DFT results

Mn2 O9 Pb2 Si2 (No. 20)
functional: r²SCAN
largest local magnetic moment (spin contribution): 3.740 μ_B

Fe11 Ni1 (No. 187), at the lattice parameters of Ru₁₁Ni
functional: r²SCAN
average DOS within approximately ±0.4 eV of the Fermi level: 1.178 states/eV per atom
degree of spin polarisation around EF: -75.22 %
largest local magnetic moment (spin contribution): 3.123 μ_B

tetragonal Bi₂Pd, -1.2% uniaxial strain parallel to [110]
functional: LDA
volume: 23.9 Å³/atom
measured: unstrained Bi2Pd (I4/mmm): volume = 24.46 Å³/atom (diffraction)

Al1 C1 Ga1 O1 (No. 160), 20 GPa
functional: HSE06+SOC
remark: doubtful: the gap is so narrow that the bands may be crossed or inverted
calculated lowest direct bandgap: 0.066 eV

N2 V1 W1 (No. 187)
functional: PBEsol
average DOS within approximately ±0.2 eV of the Fermi level: 0.465 states/eV per atom
average Fermi velocity: 4.507 10⁵ m/s

D022 titanium trialuminide (No. 139), 6 GPa
functional: PET-OMAD-S (machine-learned potential)
volume: 14.8 Å³/atom

rutile iridium oxide, +2% uniaxial strain parallel to [001]
functional: r²SCAN
a-axis lattice constant: 4.459 angstrom
lattice parameter c: 3.225 angstrom
density: 11.61 g/cm3
mean nearest-neighbour (NN) spacing: 1.958 angstrom
shortest Ir–neighbor distance in the first coordination shell: 1.958 angstrom
first-shell Ir bond distance (max.): 2.007 angstrom
measured: unstrained IrO2 (P42/mnm): density = 11.7 g/cm³; unstrained IrO2 (rutile, P42/mnm): a = 4.49, c = 3.14 Å

theta-Ni2Si (P63/mmc)
functional: PBE
average DOS within approximately ±0.2 eV of the Fermi level: 0.556 states/eV per atom

CdZn2O3 (Cm), +2.25% uniaxial strain along [100], other dimensions held
functional: PET-OMat-S (machine-learned potential)
energy difference ΔE with respect to the unstrained lattice: 3.374 meV per atom
σ (uniaxial, tension positive): 3.481 GPa

ordered CuCl₀.₅I₀.₅ (No. 156)
functional: PBE+D3(BJ)
mh* (harmonic average over directions): 0.491 mₑ

ordered Sn₀.₄Si₀.₁Ge₀.₅ (No. 44), (001) in-plane biaxial strain of -1.5%
functional: r²SCAN
average DOS within approximately ±0.2 eV of the Fermi level: 0.052 states/eV per atom
energy difference ΔE with respect to the unstrained lattice: 4.044 meV per atom
mean biaxial stress (tension positive): -1.612 GPa

Cr1 In2 O3 (No. 62)
functional: r²SCAN
calculated Eg sampled on the k-grid (possibly larger than the full-zone gap, set to 0 when less than 0.1 eV): 0.00 eV